DFT results

When HfSi (Cmmm) is calculated with DFT-PBE, the D(E) averaged from about 0.2 eV below to about 0.2 eV above EF is 0.488 states/eV per atom.

When GeSiO4 (I-4) is calculated with PBE+U, the atomic volume is 15.0 A^3/atom.

We ran DFT-PBEsol on ZrOS (P-4m2) (at 15 GPa) and found that its atomic volume is 14.7 A^3/atom. Experiment gives ZrOS (P213) at ambient pressure a volume of 15.40 Å³/atom (diffraction).

We ran DFT-PBEsol on MoW2Ta (P2/m) and found that its D(E) averaged from about 0.2 eV below to about 0.2 eV above EF is 0.376 states/eV per atom and its mean carrier speed at the Fermi energy is 7.744 10⁵ m/s.

We ran DFT (LDA) on ZrCl4 (P2/c) (remark: doubtful) and found that its harmonic average of the effective mass of holes over crystal directions is 1.354 m₀.

We ran rev-vdW-DF2 on MoNi (P-6m2) (with the lattice vectors of NiFe) and found that its magnetic moment per atom is 0.00 μB/atom.

When BiCsF6 (R-3) (applied [1-100]–[0001] shear of +5.4%) is calculated with PBEsol+D3 (remark: doubtful: the differences between the cells may be largely numerical noise or rounding), the CBM effective mass is 1.16 m₀.

We ran PET-MAD-S 1.6 (machine-learned potential) on Pt2Mo-type MoNi2 (Immm) (+1% biaxial strain in the (001) plane) and found that its atomic volume is 12.2 A^3/atom.

We ran DFT-PBEsol on Zn6S5Se (P3m1) and found that its harmonic average of the effective mass of holes over crystal directions is 0.411 m₀.

We ran optB86b-vdW on GaIn3 (Cmmm) and found that its E_form is 0.02 eV atom⁻¹.

We ran DFT-PBE on bct Sn (I4/mmm) (relaxed from I4/mmm) and found that its calculated band gap is 0.00 eV. In the lab, Sn (α, Fd-3m) shows a band gap of 0.0 eV (300 K).

When SnMgAs2 (R3m) (under uniaxial strain of -0.75% in the [11-20] direction) is calculated with DFT-PBEsol, the strain energy is 0.250 meV/atom and the σ_uniaxial (tensile > 0) is -0.392 GPa.